First-principles data

Crystal, Space group, Case, Theory, Volume per atom [Å³/atom], experimental value
calcium titanate-type magnesium aluminate, -, -, DFT-r2SCAN, 8.5, MgAl2O4 (Fd-3m): volume = 9.42 Å³/atom (diffraction)
Zn5S3Se2, R3m, -, Stillinger-Weber (force field), 21.0, -
PbPr2Sc2O7, "I4/mmm, No. 139", at 2 GPa, DFT-PBEsol, 13.6, -
Co3Al2Se6, "R3, No. 146", -, DFT-r2SCAN, 23.5, -
Hf3InO, "Cmcm, No. 63", -, DFT-r2SCAN, 17.6, -
ordered Hf0.5Ti0.5NH, "P4mm, No. 99", -, DFT-PBEsol, 10.2, -
Pb3Te4, "C2/m, No. 12", -, MACE-MPA-0 (machine-learned potential), 36.2, -
CoPd3Pt3, R3m, -, DFT-r2SCAN, 14.6, -
WTi2Si2C5, "R3m, No. 160", at 7.5 GPa, PET-OMAD-S (machine-learned potential), 11.4, -
cadmium silicon phosphide chalcopyrite, -, -1.5% biaxial strain in the (001) plane, DFT-PBEsol, 20.7, -
CdZn7S6Se2, P3m1, -, MACE-MPA-0 (machine-learned potential), 21.8, -
AlV4Mo5, "P4/mmm, No. 123", -, PET-OMAD-S (machine-learned potential), 14.2, -
NiPtBi3, "P2_1/m, No. 11", at 6 GPa, PET-OMAD-S (machine-learned potential), 21.4, -
ordered Rb0.5K0.5P3, "P4/nbm, No. 125", -, DFT-HSE06, 33.6, -
zirconium triselenide (ZrSe3), "Cmcm, No. 63", at 1 GPa, GFN1-xTB (tight binding), 21.6, ZrSe3 (P21/m) at ambient pressure: volume = 23.89 Å³/atom (diffraction)
Ni2AuAgSb4, "P2/m, No. 10", -, DFT-r2SCAN, 20.5, -
Sr2BiSbO2Te3, Cm, -, DFT-r2SCAN, 28.2, -
C10H6Cl2N2S2, "P-1, No. 2", at 3 GPa, rVV10, 10.8, "C10H6Cl2N2S2 (P-1) at ambient pressure: volume = 12.72 Å³/atom (153 K, diffraction)"
Mg2Cu, "P-3m1, No. 164", -, DFT (LDA), 17.5, Mg2Cu (Fddd): volume = 18.22 Å³/atom (diffraction)
Ca2Ti2SnO8, C2/m, -, r2SCAN+D3(BJ)-ATM, 12.8, -
Ta6O, C2/m, -, HISS, 16.3, -
Co5Ga6, "Immm, No. 71", -1% uniaxial strain along [100], PET-OMat-S (machine-learned potential), 12.7, -
orthorhombic dichromium boride, -, +1.5% uniaxial strain along [100], DFT-HSE06, 9.1, unstrained Cr2B (I4/mcm): volume = 9.67 Å³/atom (diffraction)
LaCuGe, "P-6m2, No. 187", +1.5% biaxial strain in the (0001) plane, SCAN, 22.1, -